[DFT (PBEsol)] cubic SrTiO3, biaxial ε_∥ = -1%, (111) plane: lattice constant a = 3.879 Å, density = 5.222 g/cm³, mean distance to the nearest neighbour = 2.097 Å, shortest distance from Sr to its first shell of neighbours = 2.727 Å, longest distance from Sr to its first shell of neighbours = 2.758 Å, strain normal to the (111) plane = 0.668 % [observed: unstrained SrTiO3 (Pm-3m): a = 3.906 Å (single crystal, pure crystal); unstrained SrTiO3 (perovskite, Pm-3m): density 5.12 g/cm³ (from unit-cell volume)]
[DFT (PBE)] GaAl4BN6 (space group Cm): lattice constant a = 11.26 Å, lattice constant b = 3.066 Å, lattice constant c = 7.209 Å, density = 3.761 g/cm³, mean distance to the nearest neighbour = 1.796 Å, β of the conventional cell = 104.7 °
[PBE+U] Hg2NiF4 (space group Imma): lattice constant a = 6.165 Å, lattice constant b = 8.030 Å, lattice constant c = 9.682 Å
[DFT (PBE)] tungsten ruthenium oxide WRuO4 (space group Cmmm), biaxial ε_∥ = -1%, (010) plane: lattice constant a = 6.749 Å, lattice constant b = 6.937 Å, lattice constant c = 2.802 Å, density = 8.833 g/cm³, mean distance to the nearest neighbour = 1.968 Å, shortest distance from O to its first shell of neighbours = 1.922 Å
[PBE+U] cesium rubidium gadolinium chloride Cs2RbGdCl6 (space group Fm-3m): lattice constant a = 11.64 Å
[PBE+D3(BJ)] MoReS3Se (space group P-6m2), biaxial ε_∥ = +1%, (0001) plane: lattice constant a = 3.169 Å, lattice constant c = 24.50 Å, density = 7.127 g/cm³, mean distance to the nearest neighbour = 2.421 Å, shortest distance from S to its first shell of neighbours = 2.365 Å, longest distance from S to its first shell of neighbours = 2.406 Å
[DFT (PBE)] dysprosium nickel phosphide Dy2Ni2P3 (space group Cmcm): lattice constant a = 3.897 Å, lattice constant b = 16.72 Å, lattice constant c = 6.858 Å
[DFT (PBE)] lutetium iron boride Lu2Fe21B6 (space group Fm-3m): lattice constant a = 10.80 Å
[r2SCAN meta-GGA] Pt2Al3 intermetallic (space group P-3m1), at 5 gigapascals: lattice constant a = 4.169 Å, lattice constant c = 5.144 Å, density = 10.10 g/cm³, mean distance to the nearest neighbour = 2.488 Å, shortest distance from Al to its first shell of neighbours = 2.471 Å, longest distance from Al to its first shell of neighbours = 3.017 Å [observed: Pt2Al3 (Ni2Al3 type, P-3m1) at ambient pressure: a = 4.207, c = 5.173 Å (powder XRD with LaB6 standard); Pt2Al3 (phase not stated) at ambient pressure: density 9.862 g/cm³ (phase stable below 1794 K, X-ray)]
[DFT (PBEsol)] LaFe3B4O12 (space group R32) (remark: not the ground state): lattice constant a = 9.652 Å, lattice constant c = 7.600 Å, density = 4.400 g/cm³, mean distance to the nearest neighbour = 1.519 Å [observed: a = 9.592, c = 7.597 Å (diffraction)]
[DFT (PBEsol)] Au3Ag2Sn (space group C2/m): lattice constant a = 8.994 Å, lattice constant b = 4.873 Å, lattice constant c = 5.739 Å, density = 14.32 g/cm³, mean distance to the nearest neighbour = 2.830 Å, β of the conventional cell = 121.4 °
[PBE+D3(BJ)] HfZr3Se8 (space group P-3m1), +0.5% biaxial strain in the (0001) plane: lattice constant a = 7.506 Å, lattice constant c = 6.034 Å, density = 6.114 g/cm³, mean distance to the nearest neighbour = 2.678 Å, shortest distance from Hf to its first shell of neighbours = 2.671 Å, longest distance from Hf to its first shell of neighbours = 2.671 Å
[PBE+U] iron tantalum fluoride FeTaF6 (space group P42/mcm): lattice constant a = 4.902 Å, lattice constant c = 8.483 Å
[DFT (PBEsol)] ZrWTe8 (space group P422): lattice constant a = 6.478 Å, lattice constant c = 6.881 Å, density = 7.452 g/cm³, mean distance to the nearest neighbour = 2.840 Å, shortest distance from Zr to its first shell of neighbours = 2.944 Å, longest distance from Zr to its first shell of neighbours = 2.944 Å
[DFT (PBE)] lutetium fluoride LuF3 (space group P-3m1): lattice constant a = 3.873 Å, density = 6.975 g/cm³, mean distance to the nearest neighbour = 2.204 Å, longest distance from F to its first shell of neighbours = 2.413 Å [observed: LuF3 (Pnma): density 8.44 g/cm³]
[DFT (PBEsol)] scandium aluminum gallium nitride Sc4AlGaN6 (space group C2/m): lattice constant a = 5.407 Å, lattice constant b = 9.171 Å, lattice constant c = 5.406 Å, density = 4.770 g/cm³, mean distance to the nearest neighbour = 2.135 Å, β of the conventional cell = 110.5 °
[r2SCAN meta-GGA] Hf2Si3C5 (space group P3m1): lattice constant a = 3.268 Å, lattice constant c = 13.54 Å, density = 6.648 g/cm³, mean distance to the nearest neighbour = 1.952 Å
[DFT (PBEsol)] In2ClBr (space group Amm2): lattice constant a = 4.440 Å, lattice constant b = 4.386 Å, lattice constant c = 11.91 Å, density = 4.941 g/cm³, mean distance to the nearest neighbour = 2.899 Å
[DFT (PBE)] lanthanum iron phosphide LaFe2P2 (space group I4/mmm), biaxial ε_∥ = +0.8%, (001) plane: lattice constant a = 3.848 Å, lattice constant c = 10.79 Å, density = 6.496 g/cm³, mean distance to the nearest neighbour = 2.400 Å, shortest distance from La to its first shell of neighbours = 3.162 Å, longest distance from La to its first shell of neighbours = 3.314 Å [observed: unstrained LaFe2P2 (I4/mmm): a = 3.838, c = 11.006 Å (295 K)]
[DFT (PBEsol)] Ni2GeSi (space group P21/m), biaxial ε_∥ = -1.2%, (001) plane: lattice constant a = 5.166 Å, lattice constant b = 3.330 Å, lattice constant c = 5.738 Å, density = 7.338 g/cm³, mean distance to the nearest neighbour = 2.283 Å, shortest distance from Si to its first shell of neighbours = 2.256 Å
[DFT (PBEsol)] Y3In2Al2GaN8 (space group Cm), -1.2% [100] uniaxial strain: lattice constant a = 20.84 Å, lattice constant b = 3.226 Å, lattice constant c = 5.654 Å, density = 6.431 g/cm³, mean distance to the nearest neighbour = 2.176 Å, shortest distance from Al to its first shell of neighbours = 2.060 Å
[DFT (PBE)] SnGe2Si7 (space group R3m), biaxial ε_∥ = +0.75%, (0001) plane: lattice constant a = 4.015 Å, lattice constant c = 48.74 Å, density = 3.372 g/cm³, mean distance to the nearest neighbour = 2.401 Å, shortest distance from Ge to its first shell of neighbours = 2.431 Å, longest distance from Ge to its first shell of neighbours = 2.672 Å
[DFT (PBE)] HfNi12Al3 intermetallic (space group P4/mmm): lattice constant a = 3.617 Å, lattice constant c = 14.23 Å
[DFT (PBE)] Ruddlesden-Popper Ba3Zr2S7 (space group I4/mmm), biaxial ε_∥ = -1.6%, (001) plane: lattice constant a = 4.944 Å, lattice constant c = 25.97 Å, density = 4.284 g/cm³, mean distance to the nearest neighbour = 2.688 Å, shortest distance from Zr to its first shell of neighbours = 2.474 Å, longest distance from Zr to its first shell of neighbours = 2.608 Å [observed: unstrained Ba3Zr2S7 (I4/mmm): a = 4.998, c = 25.502 Å (295 K)]
[DFT (PBEsol)] FePt2Co (space group P4/mmm): lattice constant a = 3.773 Å, lattice constant c = 3.698 Å, density = 15.93 g/cm³, mean distance to the nearest neighbour = 2.642 Å
[r2SCAN meta-GGA] hafnium zirconium niobium nitride HfZr2Nb2N5 (space group R3m), biaxial ε_∥ = +1.6%, (0001) plane: lattice constant a = 3.237 Å, lattice constant c = 38.33 Å, density = 8.834 g/cm³, mean distance to the nearest neighbour = 2.247 Å, shortest distance from N to its first shell of neighbours = 2.219 Å, longest distance from N to its first shell of neighbours = 2.332 Å
[DFT (PBEsol)] TiGeSi (space group Fdd2), +1% [010] uniaxial strain: lattice constant a = 4.863 Å, lattice constant b = 8.702 Å, lattice constant c = 8.352 Å, density = 5.585 g/cm³, mean distance to the nearest neighbour = 2.584 Å, shortest distance from Si to its first shell of neighbours = 2.582 Å
[PBE+U] GdIr3Ga7 intermetallic (space group R-3c): lattice constant a = 7.947 Å, lattice constant c = 21.09 Å
[DFT (PBEsol)] As2O5 (space group Fdd2), biaxial ε_∥ = +1.2%, (100) plane: lattice constant a = 8.538 Å, lattice constant b = 17.96 Å, lattice constant c = 5.734 Å, density = 3.473 g/cm³, mean distance to the nearest neighbour = 1.684 Å, shortest distance from As to its first shell of neighbours = 1.624 Å [observed: unstrained As2O5 (phase not stated): density 4.32 g/cm³ (amorphous powder)]
[DFT (PBEsol)] Ga3AlN4 (space group Pm): lattice constant a = 5.144 Å, lattice constant b = 3.166 Å, lattice constant c = 5.480 Å, density = 5.436 g/cm³, mean distance to the nearest neighbour = 1.919 Å, β of the conventional cell = 90.04 °
[DFT (PBE)] BeY3PS4 (space group P-43m): lattice constant a = 5.872 Å, density = 3.567 g/cm³, mean distance to the nearest neighbour = 2.384 Å, shortest distance from S to its first shell of neighbours = 2.058 Å, longest distance from S to its first shell of neighbours = 2.058 Å
[r2SCAN meta-GGA] hafnium zirconium nitride Hf3ZrN4 (space group C2/m), +1.5% [010] uniaxial strain: lattice constant a = 10.57 Å, lattice constant b = 3.249 Å, lattice constant c = 5.536 Å, density = 12.10 g/cm³, mean distance to the nearest neighbour = 2.249 Å, shortest distance from N to its first shell of neighbours = 2.237 Å